Simulation summary

[r2SCAN+rVV10] CoSiTe4 in No. 10: net spin moment = 0.00 Bohr magnetons per atom
[r2SCAN+rVV10] As4FeOY4 in No. 7: ΔEf = -1.83 eV per atom
[r2SCAN+U] Fe7O16V3 in No. 8: largest atomic magnetic moment = 3.90 μ_B, magnetic polarization J = 0.88 T, magnetic energy difference ΔE = E_other − EFM (lowest-energy other order) = -95 meV per magnetic atom
[HSE] As2BeCaMn in No. 156: calculated direct gap Eg^dir = 1.46 eV
[r²SCAN] La7V8O24 in P1: theoretical density = 6.28 g/cm^3, energy relative to the most stable decomposition products = 10 meV/atom, cohesive energy = 6.65 eV per atom
[r2SCAN+rVV10] InPt4Te7 in No. 164, non-spin-polarized: theoretical density = 9.94 g/cm^3, cohesive energy = 4.17 eV per atom, electronic density of states at the Fermi level N(EF) = 0.353 per eV per atom
[the relaxation of a second structure type (r2SCAN)] GeInNa in No. 129: ΔEg^DFT (initial phase → half-Heusler) = 0.00 eV, volume difference of the half-Heusler phase relative to the original structure = -4.7 %
[r2SCAN+U] CaGaO4Sc in No. 14, non-spin-polarized: average volume per atom = 11.5 A^3/atom
[r²SCAN] ordered Zr2.5Ti0.5N in No. 51, non-spin-polarized: ΔEf = -1.05 eV per atom
[HSE] cubic calcium hexafluorozirconate in No. 225: calculated direct gap Eg^dir = 9.26 eV
[r²SCAN] Cu3VO4 (copper(I) vanadate) in No. 121: calculated direct gap Eg^dir = 0.53 eV; vs measured: optical gap 1.17 eV (roughly, at an unstated temperature, by diffuse reflectance, on a powder)
[r²SCAN] ordered Mg0.25Zn0.75O in No. 139: net spin moment = 0.00 Bohr magnetons per atom
[r2SCAN+rVV10] BiLaS5Zr in No. 14, non-spin-polarized: theoretical density = 5.61 g/cm^3, cohesive energy = 5.16 eV per atom
[r2SCAN+rVV10] La2GeTe4 in P-4m2, no spin: theoretical density = 6.37 g/cm^3, cohesive energy = 4.54 eV per atom, electronic density of states at the Fermi level N(EF) = 0.264 per eV per atom
[r2SCAN+rVV10] Rh2SbTe6 in P-31m: net spin moment = 0.00 Bohr magnetons per atom
[PBEsol+DMFT at 600 K with a fixed double counting, paramagnetic] N2TiV in No. 123: DMFT spectral gap in the paramagnetic state = 0.0 eV, ratio of the DMFT effective mass to the band mass = 1.86, DMFT Sommerfeld coefficient Cel/T per formula unit = 11.6 mJ/(mol K²), largest DMFT instantaneous local moment m_inst along the spin quantisation axis = 1.91 μ_B, largest persistent on-site moment along one axis in the paramagnetic DMFT solution = 0.81 μ_B
[r²SCAN] ordered In0.5Al0.5N in No. 26: ΔEf = -0.83 eV per atom
[r2SCAN+rVV10] ordered AlGeTe0.5Se0.5 in No. 160: theoretical density = 4.30 g/cm^3, energy relative to the most stable decomposition products = 19 meV/atom, cohesive energy = 3.91 eV per atom
[r²SCAN] ZnAl3O5 in C2/m: net spin moment = 0.00 Bohr magnetons per atom
[r²SCAN] Ga2PTa5 in No. 140: ΔEf = -0.45 eV per atom
[r²SCAN] B2Mn5Si in No. 140: γ at τ_max = 22 %, ideal shear strength on the (001) plane along the a axis = 26.0 GPa
[HSE] O8V3Zn2 in No. 96: ΔEf = -2.29 eV per atom
[r²SCAN] ordered Sc0.2Ga0.8N in No. 31: theoretical density = 5.72 g/cm^3, energy relative to the most stable decomposition products = 34 meV/atom, cohesive energy = 4.86 eV per atom
[r²SCAN] ThN (thorium mononitride) in No. 194: ΔEf = -1.65 eV per atom; vs measured: ThN (NaCl type, Fm-3m): formation enthalpy -389 kJ/mol
[r²SCAN] CaMgO2 (calcium magnesium oxide) in No. 31: theoretical density = 3.15 g/cm^3, energy relative to the most stable decomposition products = 70 meV/atom, cohesive energy = 5.39 eV per atom
[r2SCAN+rVV10] HfMoTe5 in No. 31, non-spin-polarized: ΔEf = -0.52 eV per atom
[PBEsol+DMFT at 600 K with U = 6.5 eV and a fixed double counting, paramagnetic] NiPd3Se in No. 4, u: 6.5, double counting: fixed, bands: pbesol, kelvin: 600: DMFT spectral gap in the paramagnetic state = 0.0 eV, ratio of the DMFT effective mass to the band mass = 1.58, DMFT Sommerfeld coefficient Cel/T per formula unit = 11.6 mJ/(mol K²), largest persistent on-site moment along one axis in the paramagnetic DMFT solution = 0.32 μ_B, largest DMFT instantaneous local moment m_inst along the spin quantisation axis = 1.03 μ_B
[HSE] Cs6Ge8Mg in No. 42: calculated direct gap Eg^dir = 1.88 eV, calculated Eg^SOC = 1.86 eV, theoretical density = 4.04 g/cm^3, energy relative to the most stable decomposition products = -24 meV/atom
[PBEsol+DMFT at 600 K with a fixed double counting, paramagnetic] MnHfTi4N5 in P4/nmm, double counting: fixed, bands: pbesol, kelvin: 600: DMFT spectral gap in the paramagnetic state = 0.0 eV, ratio of the DMFT effective mass to the band mass = 1.88, DMFT Sommerfeld coefficient Cel/T per formula unit = 24.7 mJ/(mol K²), largest persistent on-site moment along one axis in the paramagnetic DMFT solution = 1.65 μ_B, largest DMFT instantaneous local moment m_inst along the spin quantisation axis = 2.60 μ_B
[r²SCAN] CuO6W2 in No. 71: ΔEf = -1.96 eV per atom
[HSE] Mg2(CH2O2N)(BO3) in Ama2: calculated band gap = 6.20 eV
[r²SCAN] N3NbSnSr in No. 14: ΔEf = -0.89 eV per atom